half-Heusler TiCoSb: calculated and measured properties

Debye temperature. Calculations give 433 K with r²SCAN, 434 K with MS2, 421 K with vdW-DF-cx, 414 K with vdW-DF3-opt2, 438 K with revPBE+D3, 383 K with BLYP, 409.7 K with PBE, 426 K with PBEsol, 404 K with optB88-vdW, 443 K with PBE0, 413 K with PBE+U, 427 K with AM05, 440 K with HSE06 and 432 K with LDA. In the lab it is 416 K (polycrystal, from elastic constants, from speeds of sound) and 417 K (half-Heusler, from elastic constants, sound velocity measurement).

Transverse speed of sound. Calculations give 3.264 km/s with PBEsol, 3.44 km/s with LAK, 3.02 km/s with BLYP, 3.35 km/s with MS2, 3.37 km/s with r2SCAN+D4, 3.27 km/s with AM05, 3.14 km/s with rVV10, 2.93 km/s with vdW-DF2, 3.18 km/s with PBE, 2.123 km/s with SevenNet-0 (machine-learned potential), 3.29 km/s with PBE+D3, 3.28 km/s with LDA, 3.17 km/s with BEEF-vdW and 3.35 km/s with r²SCAN. Measurements give 3.23 km/s (half-Heusler, ceramic).

Longitudinal speed of sound. Calculations give 5.707 km/s with PBE, 5.89 km/s with PBE+D3, 5.66 km/s with rVV10, 5.97 km/s with revPBE+D3, 5.97 km/s with LDA, 5.658 km/s with PET-OMAD-S (machine-learned potential), 5.89 km/s with PBEsol, 5.98 km/s with r2SCAN+D4, 5.99 km/s with r2SCAN+rVV10, 5.9 km/s with OFR2, 5.74 km/s with PBE+U, 5.67 km/s with optB88-vdW, 5.94 km/s with MS2 and 5.94 km/s with r²SCAN. Measurements give 5.691 km/s (half-Heusler, ceramic).